Simulation summary

We ran DFT-PBEsol on tetragonal O<sub>6</sub>PbSnTi<sub>2</sub> (P4/mmm) (at p = 4.5 GPa) and found that its direction-averaged hole mass m<sub>h</sub> (harmonic mean) is 0.377 m0.

We ran DFT-r2SCAN on rhombohedral AgLuNi<sub>6</sub>O<sub>8</sub> (R-3) and found that its maximum spin magnetic moment on a single atom is 0.100 μB.

When monoclinic Ag<sub>7</sub>LiO<sub>4</sub> (C2/m) is calculated with mBJ, the electron effective mass m* is 0.86 m0.

When tetragonal Ba<sub>2</sub>HgO<sub>4</sub>Zn (P4/mmm) is calculated with DFT-PBE, the bulk modulus K is 51 GPa.

In the lab, AlSb (F-43m) shows a band gap of 1.6 eV (zincblende, 0 K). We ran DFT-HSE06 on B3 AlSb and found that its theoretical E<sub>g</sub> is 1.69 eV.

When orthorhombic CCrN<sub>2</sub>Nb<sub>2</sub> (Immm) ((001)-plane biaxial strain: +1.2%) is calculated with PET-OMat-S (machine-learned potential), the V/N is 10.8 Å³ per atom.

As measured, Co0.75Mn0.25 (alloy, Fm-3m) has a saturation moment per atom of 0.5 μB (magnetisation). When cubic Co<sub>3</sub>Mn (Pm-3m) is calculated with DFT-PBE, the magnetization M is 0.00 Bohr magnetons per atom.

We ran DFT-PBEsol on Mg2Cl3Br (P-6m2) and found that its theoretical lowest direct bandgap is 2.857 eV.

When SrScFeMnO6 (R3) is calculated with PET-OMat-S (machine-learned potential), the V/N is 11.5 Å³ per atom.

When BAl2P2As (Imm2) is calculated with DFT-PBE (remark: doubtful: it includes the strain energy of another functional's geometry), the formation energy is -0.29 eV/atom.

When monoclinic Al<sub>2</sub>Ga<sub>6</sub>NP<sub>7</sub> (Pm) is calculated with MACE-MPA-0+D3(BJ) (machine-learned potential), the θ<sub>D</sub> from the mean sound velocity is 411.0 K.

When tetragonal C<sub>3</sub>Nb<sub>2</sub>Ta (I4/mmm) (using the TaNb<sub>2</sub>N<sub>3</sub> cell parameters) is calculated with DFT-r2SCAN, the mean nearest-neighbour (NN) spacing is 2.197 Å and the average distance from the C site to its 6 nearest neighbors is 2.208 Å.

When SiCO4 (P2) (+1.5% biaxial strain in the (001) plane) is calculated with DFT-PBEsol, the maximum first-shell Si–neighbour separation r<sub>max</sub> is 1.646 Å and the relative change in the (001) interplanar spacing is -0.829 %.

We ran DFT-PBE on CsCl-type GaNi (remark: without LO-TO splitting) and found that its ω<sub>max</sub>(Γ) is 199 cm-1.

When HgAl2Te4 (I-4) is calculated with DFT-PBEsol, the formation energy is -0.33 eV/atom.

When hexagonal N<sub>6</sub>Nb<sub>5</sub> (P6<sub>3</sub>/mcm) ((0001)-plane biaxial strain: +3%) is calculated with DFT-PBEsol, the DOS near E<sub>F</sub> (about ±0.4 eV) is 0.328 states/eV per atom, the strain energy per atom is 33.83 meV atom⁻¹ and the direction-averaged in-plane stress σ<sub>ip</sub> (positive for tension) is 15.88 GPa.